Within r2SCAN, monoclinic NaYAs2O7 in C2 (-2% [100] uniaxial strain) is found to have a lattice constant a of 6.980 Å, a lattice constant b of 9.204 Å, a lattice constant c of 5.001 Å, a density of 3.954 g/cm³, a mean distance to the nearest neighbour of 1.784 Å and a mean transverse strain of 0.531 %.
Within r2SCAN, tetragonal K2Li2SeTe in P4mm (+2.4% [110] uniaxial strain) is found to have a lattice constant a of 4.721 Å, a lattice constant c of 7.427 Å, a density of 2.996 g/cm³, a mean distance to the nearest neighbour of 2.953 Å, a shortest distance from Te to its first shell of neighbours of 2.826 Å and a longest distance from Te to its first shell of neighbours of 2.826 Å.
Within r2SCAN, monoclinic In3NPAs in Cm is found to have a lattice constant a of 13.34 Å, a lattice constant b of 3.995 Å, a lattice constant c of 5.618 Å, a density of 5.678 g/cm³, a mean distance to the nearest neighbour of 2.321 Å and a mean distance from As to its 4 nearest neighbours of 2.615 Å.
monoclinic PbSn2ZnS4 in Cm ((100) biaxial strain, ε = -1.5%) was studied in r2SCAN, where its lattice constant a equals 15.78 Å, its lattice constant b equals 3.911 Å, its lattice constant c equals 6.794 Å, its density equals 5.232 g/cm³, its mean distance to the nearest neighbour equals 2.479 Å and its shortest distance from Pb to its first shell of neighbours equals 2.715 Å.
Within r2SCAN, 2H-SiC in P6_3mc (-1.5% [0001] uniaxial strain) is found to have a lattice constant a of 3.078 Å, a lattice constant c of 4.971 Å, a density of 3.264 g/cm³, a mean distance to the nearest neighbour of 1.877 Å, a shortest distance from C to its first shell of neighbours of 1.877 Å and a longest distance from C to its first shell of neighbours of 1.879 Å. As measured, unstrained SiC (2H wurtzite, P63mc) has a density of 3.2 g/cm³ (single crystal, X-ray density, X-ray diffraction). As measured, unstrained SiC (2H, P63mc) has a = 3.076, c = 5.048 Å.
Within r2SCAN, orthorhombic Sc2InN3 in Immm is found to have a lattice constant a of 3.238 Å, a lattice constant b of 4.568 Å, a lattice constant c of 9.643 Å, a density of 5.747 g/cm³, a mean distance to the nearest neighbour of 2.244 Å and a shortest distance from Sc to its first shell of neighbours of 2.225 Å.
Within r2SCAN, monoclinic CsK2TlCl4 in P2/m ((001) biaxial strain, ε = +1.6%) is found to have a lattice constant a of 8.051 Å, a lattice constant b of 4.646 Å, a lattice constant c of 7.923 Å, a density of 3.317 g/cm³, a mean distance to the nearest neighbour of 3.202 Å and a shortest distance from Tl to its first shell of neighbours of 3.295 Å.
Within r2SCAN, MgYScPt2 in F222 is found to have a lattice constant a of 5.827 Å, a lattice constant b of 5.834 Å, a lattice constant c of 12.20 Å, a density of 8.780 g/cm³, a mean distance to the nearest neighbour of 2.780 Å and a mean distance from Y to its 8 nearest neighbours of 3.205 Å.
Within r2SCAN, monoclinic LaNbO4 ((001) biaxial strain, ε = -2.4%) is found to have a lattice constant a of 7.236 Å, a lattice constant b of 11.29 Å, a lattice constant c of 5.186 Å, a density of 6.001 g/cm³, a mean distance to the nearest neighbour of 1.975 Å and a shortest distance from Nb to its first shell of neighbours of 1.851 Å. In the lab, LaNbO4 (C2/c) shows a = 7.358, b = 11.538, c = 5.213 Å (single crystal, single-crystal X-ray diffraction, on the paper's own axes). In the lab, unstrained LaNbO4 (monoclinic, C2/c) shows a density of 5.906 g/cm³ (powder, X-ray density, XRD unit cell).
Within r2SCAN, trigonal Ca2YS3 in P-3m1 (-1.5% [0001] uniaxial strain) is found to have a lattice constant a of 3.978 Å, a lattice constant c of 9.665 Å, a density of 3.325 g/cm³, a mean distance to the nearest neighbour of 2.795 Å, a shortest distance from S to its first shell of neighbours of 2.783 Å and a longest distance from S to its first shell of neighbours of 2.826 Å.
Within HSE06, orthorhombic MgTe in Cmc2_1 is found to have a lattice constant a of 4.577 Å, a lattice constant b of 7.926 Å, a lattice constant c of 7.446 Å, a density of 3.735 g/cm³, a mean distance to the nearest neighbour of 2.798 Å and a mean distance from Te to its 4 nearest neighbours of 2.799 Å. In the lab, MgTe (wurtzite, P63mc) shows a density of 3.85 g/cm³.
monoclinic Sr2YLuAg2Se6 in Cm was studied in PBEsol, where its lattice constant a equals 17.85 Å, its lattice constant b equals 4.056 Å, its lattice constant c equals 8.442 Å, its density equals 6.287 g/cm³, its mean distance to the nearest neighbour equals 2.766 Å and its β of the conventional cell equals 102.6 °.
orthorhombic Ga in Cmcm was studied in r2SCAN, where its lattice constant a equals 2.787 Å, its lattice constant b equals 7.824 Å, its lattice constant c equals 3.328 Å, its density equals 6.381 g/cm³ and its mean distance to the nearest neighbour equals 2.689 Å. In the lab, Ga (Cmcm) shows a = 2.9, b = 8.13, c = 3.17 Å (257 K, diffraction, on the paper's own axes). In the lab, Ga (face-centred orthorhombic, Cmce) shows a density of 5.91 g/cm³ (293 K).
Within r2SCAN+rVV10, orthorhombic WO2Cl2 in Pmc2_1 ((100) biaxial strain, ε = -2%) is found to have a lattice constant a of 8.021 Å, a lattice constant b of 3.788 Å, a lattice constant c of 7.472 Å, a density of 4.195 g/cm³, a mean distance to the nearest neighbour of 1.978 Å and a shortest distance from W to its first shell of neighbours of 1.754 Å. Experimentally, unstrained WO2Cl2 (phase not stated) has a density of 4.67 g/cm³.
tetragonal Be2SnSiAs4 in I-4 ((110) biaxial strain, ε = -0.8%) was studied in HSE06, where its lattice constant a equals 5.453 Å, its lattice constant c equals 10.87 Å, its density equals 4.774 g/cm³, its mean distance to the nearest neighbour equals 2.300 Å, its shortest distance from Si to its first shell of neighbours equals 2.368 Å and its longest distance from Si to its first shell of neighbours equals 2.376 Å.
Within HSE06, monoclinic Cu2Ga2SeTe3 in C2 ((001) biaxial strain, ε = -2.4%) is found to have a lattice constant a of 12.85 Å, a lattice constant b of 5.830 Å, a lattice constant c of 6.066 Å, a density of 5.926 g/cm³, a mean distance to the nearest neighbour of 2.483 Å and a shortest distance from Te to its first shell of neighbours of 2.556 Å.